formula & space group & functional & V/N [Å³ per atom] & experiment \\
\hline
Mn3Fe8Si5 & Pm-3m & MACE-MPA-0 (machine-learned potential) & 11 & - \\
orthorhombic Hf2Cu2GeSiBiSb & No. 24 & DFT (PBEsol) & 18 & - \\
GaCu$_{6}$Ge & Pmm2 & DFT (PBEsol) & 12 & - \\
Ga$_{2}$In$_{3}$As$_{4}$Sb & R3m & DFT (PBEsol) & 27 & - \\
ZnCd$_{3}$Te$_{4}$ & Cm & MACE-MPA-0 (machine-learned potential) & 35 & - \\
Sr$_{2}$BiSbV$_{2}$O$_{10}$ & P1 & DFT (PBEsol) & 16 & - \\
rhombohedral K3TiCl6 & R-3, #148 & DFT (PBEsol) & 29 & - \\
Cd$_{2}$BeTe$_{3}$ & Cmc2$_{1}$ & r2SCAN meta-GGA & 30 & - \\
Ru$_{16}$IrCo & C2/m & PET-OMat-S (machine-learned potential) & 14 & - \\
AgAuCa$_{4}$N$_{2}$ & Amm2 & DFT (PBEsol) & 19 & - \\
Pt$_{3}$Sc$_{2}$Ca & P4/mmm & DFT (PBEsol) & 18 & - \\
HgMg$_{2}$Se$_{2}$Te & Cmc2$_{1}$ & DFT (PBEsol) & 29 & - \\
CrCo5 & Pm & SevenNet-0 (machine-learned potential) & 11 & - \\
Ga$_{6}$Al$_{2}$TeS$_{5}$Se$_{2}$ & Cm & rev-vdW-DF2 & 24 & - \\
CoTa & P6$_{3}$/mmc & EAM (force field) & 14 & - \\
InAuZr & F$\bar{4}$3m & PET-MAD-S 1.6 (machine-learned potential) & 23 & - \\
chromium sulfide chloride & P3m1 & rVV10 & 20 & - \\
Zn$_{2}$Be$_{2}$TeS$_{3}$ & Cm & PET-MAD-S 1.6 (machine-learned potential) & 19 & - \\
PtNa$_{2}$C$_{6}$N$_{6}$ & P$\bar{3}$1m & SevenNet-l3i5+D3(BJ) (machine-learned potential) & 16 & - \\
Ta3C2N & Ama2 & PET-MAD-S 1.6 (machine-learned potential) & 12 & - \\
InGa2Al2P5 & I-4m2 & DFT (PBEsol) & 21 & - \\
Cu2Ni5 & C2/m & DFT (PBEsol) & 11 & - \\
Co$_{2}$SrP$_{4}$ & I4/mmm & DFT (PBEsol) & 16 & - \\
Zn$_{2}$Ge$_{2}$SbP$_{3}$ & C2 & DFT (PBEsol) & 22 & - \\
Cd$_{3}$Gd & P6$_{3}$/mmc & PET-OMat-S (machine-learned potential) & 25 & - \\
Cd3Al2GaBi3Te3 & Cm & DFT-LDA & 32 & - \\
In$_{3}$Pt$_{2}$La$_{3}$ & P$\bar{6}$2m & PET-OMat-S (machine-learned potential) & 27 & - \\
GaCoRhNb & F$\bar{4}$3m & PET-OMat-S (machine-learned potential) & 15 & - \\
PbSr$_{4}$S$_{5}$ & I4/m & r2SCAN meta-GGA & 27 & - \\
La$_{4}$SbSe$_{2}$S & Fmmm & r2SCAN meta-GGA & 29 & - \\
Ti$_{2}$CeO$_{6}$ & P$\bar{3}$1m & r2SCAN meta-GGA & 12 & Ti2CeO6 (C2/c): volume 12.28 Å³/atom (diffraction) \\
ZnSbTe$_{2}$Cl & C2/m & HSE06 hybrid DFT & 30 & - \\